According to Boltzmann equation in r2SCAN+rVV10, orthorhombic MgGeN2 (Pna21) has a share of the lattice thermal conductivity that is tunnelling between modes at 300 K by the Boltzmann equation in r2SCAN of 0.39 %, a ratio of the best direction's lattice thermal conductivity to the worst's at 300 K by the Boltzmann equation in r2SCAN of 1.09, a lattice thermal conductivity in its worst direction at 300 K by the Boltzmann equation in r2SCAN of 63.30 W/(m K), a mean width of the phonons, as a share of their frequency, at 300 K by the Boltzmann equation in r2SCAN of 0.40 % and a mean lattice thermal conductivity at 300 K by the Boltzmann equation in r2SCAN of 66.37 W/(m K).

At the r2SCAN+rVV10 level, Ga4SnSb2Te (I-42m) shows a shear modulus of 31 GPa and a Young's modulus of 76 GPa.

At the r2SCAN+rVV10 level, YCo2B2 (I4/mmm) shows a volume of 12 Å³ per atom. When YCo2B2 (I4/mmm) is measured, the volume is 11.84 Å³/atom (diffraction).

At the phonons at Γ and the response to a field (r2SCAN) level, Cu2Ga2TeS3 (C2) shows a static permittivity, as AMSET was given it of 11.1 and a polar phonon's effective energy of 37 meV.

At the anisotropic Eliashberg theory in r2SCAN level, Ti4AlN2 (Cmcm) shows a superconducting temperature by anisotropic Eliashberg theory in r2SCAN, with any correction for spin-orbit coupling of 0.2 K.

According to r2SCAN+U+rVV10, LiCo8O16 (P-1) has a share of the heat-carrying phonons' scattering that is by four-phonon collisions at 300 K by the Boltzmann equation in r2SCAN+U of 5.3 %, a free path beyond which half of the heat is carried at 300 K by the Boltzmann equation in r2SCAN+U of 63.4 nm and a rise in the lattice thermal conductivity in r2SCAN+U with dispersion forces at 300 K with one isotope of each element of 0.33 %.

At the r2SCAN+rVV10 level, the Na8Cd(100) surface (I4/mmm) shows a work function of 2.7 eV.

According to HSE06, BiScO4 (P2/c) has a calculated least direct gap of 2.82 eV, a density of 7.04 g/cm³ and an energy above competing phases of 54 meV/atom.

At the r²SCAN level, the (0001) surface of Sr3Ta6Si4O26 (P-62m) shows an ionization potential of 5.8 eV.

According to r²SCAN, TiVC2 (C2/m) has a phonon-limited resistivity at 300 K along the best direction in r2SCAN of 31.04 μΩ cm, a ratio of the highest to the lowest resistivity by direction in r2SCAN of 1.22, a phonon-limited resistivity at 77 K by Ziman's formula in r2SCAN of 2.66 μΩ cm, a rise of the phonon-limited resistivity with temperature at 300 K in r2SCAN of 0.452 % per K, a Drude lifetime of the electrons at 300 K of 6.96 fs and a plasma energy in r2SCAN of 4.49 eV.

According to r2SCAN+U, Li6Fe2O7 (P21212) has a shear modulus of 34 GPa and a Young's modulus of 89 GPa.

At the r2SCAN+rVV10 level, the AuGaTeSe(010) surface (Cc) shows a surface energy of 0.4 J/m².